DFT results

| Crystal | Space group | System | Functional | Remark | Result | observed |
|---|---|---|---|---|---|---|
| Ga4TeSe2S | P3m1 | - | MACE-MPA-0+D3(BJ) (machine-learned potential) | - | lowest zone-center optical phonon frequency (negative if imaginary) 21.73 cm⁻¹ | - |
| WMo3S8 | P-6m2 | - | PBE+D3(BJ) | - | orientationally averaged effective hole mass (harmonic average) 0.710 m₀ | - |
| FeNiGeSi | P21 | - | r²SCAN+rVV10 | doubtful: it includes the strain energy of another functional's geometry | formation enthalpy -0.18 eV/atom | - |
| Cu2CdTiTe4 | I-42m | under uniaxial strain of +1% in the [110] direction | WC | - | calculated E_g^dir 0.361 eV | - |
| In5BN6 | Pmm2 | - | GFN1-xTB (tight binding) | - | lowest zone-center optical phonon frequency (negative if imaginary) -501.2 cm⁻¹ | - |
| RbLaAl2As2 | Pm | - | PBE+D4 | - | formation enthalpy -0.39 eV/atom | - |
| TiSTe | - | two-dimensional (2D) nanosheet, isotropic in-plane strain of -2% | SevenNet-l3i5 (machine-learned potential) | - | energy relative to the unstrained structure 4.802 meV per atom; mean in-plane stress (σ_xx + σ_yy)/2 (negative in compression) -1.050 N/m | - |
| SnSi7C8 | R3m | - | DFT-LDA | doubtful: it includes the strain energy of another functional's geometry | formation enthalpy -0.06 eV/atom | - |
| Cd2HgSe3 | I-4m2 | - | DFT (PBEsol) | without LO-TO splitting | ω_max(Γ) 183 cm⁻¹ | - |
| WMoO6 | - | sheet, -0.75% biaxial strain in its plane | r2SCAN meta-GGA | doubtful | ionisation energy 8.26 eV | - |
| Cd3B2Pb3C2 | P-6m2 | 12 GPa | PET-OMAD-S (machine-learned potential) | - | V/N 16.9 A^3/atom | - |
| SnGeCSe | R3m | - | PBE+D3(BJ) | - | formation enthalpy 0.73 eV/atom | - |
| TaNb2Ru9 | Cmmm | - | optB88-vdW | - | electronic DOS in a window of about ±0.4 eV centered on the Fermi energy 1.126 states/eV per atom | - |
| FeSeS | Pmn21 | +1.2% biaxial strain parallel to (100) | GW (G0W0 from PBEsol) | - | calculated E_g^dir 1.010 eV | - |
| ScH2F | P4/mmm | on the lattice of InH2F | PET-MAD-S 1.6 (machine-learned potential) | - | bulk modulus B 55 GPa | - |
| Cs4PdNiAs4 | C2/m | - | WC | - | formation enthalpy -0.56 eV/atom | - |
| FeCoNi2 | F-43m | - | optB88-vdW | - | calculated bandgap energy 0.00 eV | - |
| TiOF2 | P4/mmm | 4.5 GPa | HSE06 hybrid DFT | - | calculated bandgap energy 3.87 eV | TiOF2 (cubic, Pm-3m) at ambient pressure: band gap 2.97 eV (powder, UV-Vis diffuse reflectance) |
| WZ GaAs | - | under uniaxial strain of -1.5% in the [11-20] direction | DFT-LDA | - | electron effective mass 0.03 m₀ | unstrained GaAs (F-43m): electron mass 0.068 m_e (Γ valley) |
| NaLaSn2O6 | I-42m | - | rev-vdW-DF2 | - | calculated bandgap energy 1.69 eV | - |
| Ta4NiAs | P4/mcc | - | DFT (PBE) | - | largest on-site spin moment 0.070 Bohr magnetons | - |
| ZrMoN2 | R-3m | under uniaxial strain of +4.5% in the [1-100] direction | DFT (PBE) | - | calculated bandgap energy 0.00 eV | - |
| LiAgIn2 | F-43m | - | DFT (PBEsol) | - | formation enthalpy -0.14 eV/atom | - |
| bcc Ag | - | - | DFT-LDA | - | Fermi velocity averaged over the Fermi surface 14.02 10⁵ m/s | - |
| C15 HfNi2 | Fd-3m | - | DFT (PBEsol) | without LO-TO splitting | ω_max(Γ) 371 cm⁻¹ | - |
| InAgCu2 | P-3m1 | - | DFT (PBEsol) | - | bulk modulus B 106 GPa | - |
| wurtzite AlSb | - | (0001)-plane biaxial strain: +2.25%, cell clamped out of plane | MS2 | - | electron effective mass 0.16 m₀ | unstrained AlSb (F-43m): electron mass 0.39 m_e (300 K) |
| MnCuHg2 | P4/mmm | - | DFT-LDA | - | net magnetization 0.85 μB/atom | - |
| InGaAsSb | Pm | -3% biaxial strain parallel to (010) | DFT (PBEsol) | - | energy relative to the unstrained structure 16.83 meV per atom; average in-plane stress (tensile positive) -3.154 GPa | - |
| TaNbCN | P-6 | -1% uniaxial strain along [0001] | DFT (PBE) | - | electronic DOS in a window of about ±0.4 eV centered on the Fermi energy 0.380 states/eV per atom; energy relative to the unstrained structure 2.020 meV per atom; uniaxial stress σ (positive in tension) -5.366 GPa | - |
| Mn3Fe9Co4 | Pmmm | under uniaxial strain of +0.75% in the [001] direction | MEAM (force field) | - | energy relative to the unstrained structure 0.213 meV per atom; uniaxial stress σ (positive in tension) 0.771 GPa | - |
| In4YSc3N8 | P3m1 | - | HSE06 hybrid DFT | - | calculated bandgap energy 1.95 eV | - |